How well do first-principles methods describe C12H12Eu2O16 (P-1)?

Volume
- calculated, r2SCAN+rVV10: 10.21 Å³/atom
- expt.: 10.53 Å³/atom (296 K, diffraction)